Calculated properties

When a (111)-oriented cubic K₂PtBr₆ surface (5.8-Å-thick slab) is calculated with DFT (LDA), the calculated smallest valence-to-conduction band gap at the same k-point is 1.471 eV.
We ran DFT-r2SCAN on Mg3ZnO4 (P4/mmm) and found that its calculated smallest valence-to-conduction band gap at the same k-point is 4.362 eV.
We ran rVV10 on an ultrathin sheet of ScGe₂SbS₅ (P3m1) (2L) (remark: doubtful: the gap is so narrow that the bands may be crossed or inverted) and found that its calculated smallest valence-to-conduction band gap at the same k-point is 0.065 eV.
In experiments on bulk InSe (rhombohedral, R3m), the smallest direct gap is 1.35 eV. When an ultrathin sheet of monoclinic InSe (4L) is calculated with PBE+D3(BJ), the calculated smallest valence-to-conduction band gap at the same k-point is 1.361 eV.
In the lab, AlSb (F-43m) shows a smallest direct gap of 2.22 eV (300 K). When cubic AlSb is calculated with DFT (LDA), the calculated smallest valence-to-conduction band gap at the same k-point is 1.517 eV.
We ran PBE+D3 on the (111) surface of diamond-cubic Ge (Fd-3m) (19.5 Å film, hydrogen-capped) and found that its calculated smallest valence-to-conduction band gap at the same k-point is 0.152 eV.
When a (112̄0)-oriented BAlN₂ surface (P3m1) (8.6-Å-thick slab) is calculated with DFT-HSE06, the calculated smallest valence-to-conduction band gap at the same k-point is 3.806 eV.
As measured, bulk Ga2S3 (monoclinic, Cc) has a band gap of 3.05 eV (single crystal, 300 K, thermoreflectance). We ran RPBE+D3 on the (112̄0) face of gallium sulfide Ga₂S₃ (R3̄) (6.2-Å-thick slab) (remark: doubtful: the cells may differ in a second way, such as a distortion that only some of them made, so their differences needn't come from the stated change) and found that its calculated smallest valence-to-conduction band gap at the same k-point is 2.361 eV.
When an ultrathin sheet of In₂TeSe (R3m) (2L) is calculated with PBE0@PBE, the calculated smallest valence-to-conduction band gap at the same k-point is 2.017 eV.
When bulk TlTaS3 (chain structure of edge-sharing double octahedra, Pnma) is measured, the band gap is 0.78 eV (powder, optical measurement). We ran HSE06@PBE on the (010) face of thallium tantalum sulfide TlTaS₃ (Pnma) (3.5-Å-thick slab) and found that its calculated smallest valence-to-conduction band gap at the same k-point is 2.371 eV.
When the (112̄0) face of lanthanum yttrium nitride LaY₄N₅ (R3̄m) (7.0-Å-thick slab) is calculated with HSE06+D3(BJ)-ATM, the calculated smallest valence-to-conduction band gap at the same k-point is 1.646 eV.
We ran HSE06@PBE on a (001) film of SiO2 (about 9 Å thick, with S for the outermost O) and found that its calculated smallest valence-to-conduction band gap at the same k-point is 4.260 eV.